First-principles data

iron(III) antimonate (I41md), spin-restricted / mBEEF / electronic DOS in a window of about ±0.4 eV centered on the Fermi energy: 0.541 states/eV per atom
InFe4Ti (F-43m), biaxial ε_∥ = +2.4%, (111) plane / r2SCAN (remark: doubtful) / atomic volume: 14 Å3/atom
LaScSe3 (P21/m) / PBEsol (remark: doubtful) / mean electronic dielectric constant ε_∞: 9.838 / directionally averaged long-wavelength refractive index: 3.136
C28H30O2S2 (P-1), pressurized to 3 GPa / rVV10 (remark: doubtful: the cell isn't fully relaxed) / atomic volume: 8 Å3/atom; vs observed: C28H30O2S2 (P-1) at ambient pressure: volume = 9.95 Å³/atom (293 K, diffraction)
keatite (silicon dioxide), ε_[001] = -1.5%, uniaxial / PBEsol / atomic volume: 14 Å3/atom; vs observed: unstrained SiO2 (P41212): volume = 13.34 Å³/atom (diffraction)
C8H7NO2 (P21), pressurized to 1 GPa / evGW0@r²SCAN / computed lowest direct bandgap: 4.846 eV
BeMg2SeTe2 (Imm2) / HSE06 / cell length a: 4.166 angstrom / unit-cell parameter b: 12.90 angstrom / c lattice constant: 6.055 angstrom / mass density: 3.998 g cm⁻³ / average nearest-neighbour interatomic distance: 2.468 angstrom / shortest Te–X distance (X in the first shell): 2.437 angstrom
HfMn3Ga8 (P3m1) / MACE-MPA-0 (machine-learned potential) / ΔH_f: 0.1 eV atom⁻¹
AlZnRh4Sc2 (P4/mmm) / r2SCAN / mass density: 8.338 g cm⁻³ / average nearest-neighbour interatomic distance: 2.671 angstrom / cell length a: 4.371 angstrom / c lattice constant: 6.191 angstrom / mean distance d_avg of the 14 nearest atoms from the Zn site: 2.864 angstrom
RuKO3 (R-3) / r²SCAN+rVV10 (remark: doubtful: the average over energy may be far from the value at the Fermi level itself, and can even change the other way) / electronic DOS in a window of about ±0.2 eV centered on the Fermi energy: 0.479 states/eV per atom
BeHg2STe2 (I-4m2) / PET-MAD-S 1.6 (machine-learned potential) (remark: without LO-TO splitting) / maximum zone-center phonon frequency (no LO-TO splitting): 439 cm-1
CrCo (R-3m) / PBEsol / electronic DOS in a window of about ±0.2 eV centered on the Fermi energy: 1.238 states/eV per atom / Fermi-surface average of v_F: 3.486 10⁵ m/s / energy relative to the P4/mmm phase: 116.9 meV atom⁻¹
Sc2S2Se (Immm), +4.5% shear deformation between [001] and [100] / WC / electron effective mass m*: 0.46 mₑ
CdHg2Te3 (P-3m1) / HISS / electronic DOS in a window of about ±0.2 eV centered on the Fermi energy: 0.417 states/eV per atom
Pb3Ru2La3 (C2/m) / HSE06 / θ_D^el: 203.7 K
GaZr3C (Pm-3m) / HSE06 / computed VBM–CBM gap: 0.0 eV